First-principles data

CdSnSb2 (R3m), -4.5% biaxial strain in the (0001) plane by DFT-PBE -> density of states within about 0.2 eV of the Fermi level 0.261 states/eV per atom, mean Fermi velocity 5.342 10⁵ m/s, energy relative to the unstrained cell 36.56 meV/atom, mean in-plane stress, positive in tension -3.581 GPa
ordered CoS0.5Se0.5 (#11) by DFT-PBE -> density 5.763 g/cm³, mean distance to the nearest neighbour 2.203 Å, lattice constant a 5.745 Å, lattice constant b 3.307 Å, lattice constant c 7.076 Å, β of the conventional cell 101.1 °
ordered CsCl0.25Br0.75 (#65), -1.5% isotropic strain within the (001) plane by DFT-PBE -> mean electron effective mass 0.33 electron masses
NbP (#216) by DFT-r2SCAN -> density of states within about 0.2 eV of the Fermi level 1.042 states/eV per atom
paraelectric LiNbO3, +0.5% isotropic strain within the (0001) plane by DFT-PBE -> strain normal to the (0001) plane -0.362 %
Li2NiFeO4 (#119) by DFT-PBE (remark: doubtful) -> density of states within about 0.2 eV of the Fermi level 0.522 states/eV per atom, spin polarisation near the Fermi level -35.73 %
Sc2GaN3 (#164), -1% isotropic strain within the (0001) plane by DFT-PBEsol -> strain normal to the (0001) plane 0.482 %
ordered In0.75Ga0.25Te, 2D form, under an in-plane biaxial strain of +1.5% by DFT-HSE06 -> calculated smallest direct gap 1.726 eV
MgBe2As2 (#164) by HSE06@PBE -> calculated smallest direct gap 3.145 eV
Ge2Bi2Se5 (Cm) by DFT-r2SCAN -> mean electron effective mass 0.17 electron masses
MnAlF5 (#63), (001)-layered antiferromagnetic order by mBJ -> calculated band gap 5.66 eV
hexagonal WO3 (#191) by PET-OMAD-S (machine-learned potential) -> volume 15.1 Å³ per atom [experiment: volume 14.99 Å³/atom (diffraction)]
Hf2SiRuN4 (#47) by SCAN (remark: doubtful) -> volume 10.4 Å³ per atom
ordered Hf0.5Zr0.5O2 (#65), uniaxial strain ∥ [001]: +1.6% by DFT-PBE -> mean electronic relative permittivity 4.818, long-wavelength refractive index (mean over directions) 2.195
cubic pyrochlore Ca2Nb2O7, -1% isotropic strain within the (110) plane by WC -> calculated band gap 1.57 eV [experiment: unstrained Ca2Nb2O7 (phase not stated): band gap 4.3 eV (powder)]
NbN (Fm-3m) by DFT-PBE -> density of states within about 0.2 eV of the Fermi level 0.455 states/eV per atom, mean Fermi velocity 8.640 10⁵ m/s, shear modulus (Hill average) 124.3 GPa, Young's modulus (Hill average) 328.9 GPa, elastic constant C11 646.1 GPa, elastic constant C12 141.5 GPa [experiment: shear modulus 165 GPa (Voigt average of elastic constants measured by neutron scattering), Young's modulus 400 GPa (sound velocity), C11 608 GPa (295 K, neutron scattering), C12 134 GPa (295 K, neutron scattering)]
Al2NP (#160) by DFT-PBE -> volume 15.3 Å³ per atom
BaCaMg2Zn2 (#38), -1% isotropic strain within the (100) plane by DFT-PBE -> lattice constant a 9.765 Å, lattice constant b 6.174 Å, lattice constant c 10.43 Å, density 3.768 g/cm³, mean distance to the nearest neighbour 3.081 Å, shortest distance from Mg to its first shell of neighbours 2.878 Å
Pd4InGe (#187) by DFT-PBE -> density of states within about 0.2 eV of the Fermi level 0.456 states/eV per atom
CdHg2Se3 (#44) by RPBE -> bulk modulus 47 GPa
NaAgClBr (#160), +3% isotropic strain within the (0001) plane by MACE-MPA-0 (machine-learned potential) (remark: without LO-TO splitting) -> highest zone-center phonon frequency 143 cm⁻¹
P (#64), at a pressure of 1 GPa by PBE+D3(BJ) (remark: without LO-TO splitting) -> highest zone-center phonon frequency 459 cm⁻¹ [experiment: P (orthorhombic A17 black phosphorus, Cmce) at ambient pressure: highest zone-centre phonon 467 cm⁻¹ (Raman)]
BaSrTi2O6 (P4/mmm), P4/mmm order with 33% unlike pairs by DFT-r2SCAN (remark: doubtful: it includes the strain energy of another functional's geometry) -> energy relative to the I4mm order -6.898 meV/atom
Cs2KCo3F9 (P63/mmc) by DFT-r2SCAN -> net magnetic moment 0.60 μB per atom